ordered AlSe$_{0.75}$S$_{0.25}$ (space group #156) by PET-OMat-S+D3(BJ) (machine-learned potential) -> volume 23.7 Å³ per atom
InAlGaN3 (space group Cm) by DFT (LDA) -> volume 12.1 Å³ per atom
Zr2VCo3Si3 (space group Amm2) by PET-OMat-S (machine-learned potential) -> volume 13.9 Å³ per atom
ordered Cd$_{0.5}$Hg$_{0.5}$O (space group #123), +0.75% uniaxial strain along [100] by SevenNet-l3i5 (machine-learned potential) -> volume 14.4 Å³ per atom [experimental value: unstrained Cd0.5Hg0.5O (C2/m): volume = 15.04 Å³/atom (diffraction)]